## AgF (P63/mmc), +1.2% biaxial strain in the (0001) plane
DFT-r2SCAN results
a-axis lattice constant: 3.192 Å
unit-cell edge length c: 6.492 Å
density ρ: 7.354 g cm⁻³
avg. NN distance r_NN: 2.456 Å
shortest F–neighbor distance in the first coordination shell: 2.456 Å
maximum first-shell bond length around fluorine: 2.456 Å
measured: unstrained AgF (rock salt (B1), Fm-3m): density = 7.076 g/cm³

## ZrSi2-type HfGe2, biaxially strained by -1.5% in the (001) plane
DFT-r2SCAN results
a-axis lattice constant: 3.727 Å
lattice parameter b: 14.81 Å
unit-cell edge length c: 3.792 Å
density ρ: 10.28 g cm⁻³
avg. NN distance r_NN: 2.663 Å
shortest Hf–neighbor distance in the first coordination shell: 2.746 Å
measured: HfGe2 (Cmcm): a = 3.815, b = 15.004, c = 3.78 Å (diffraction, on the paper's own axes)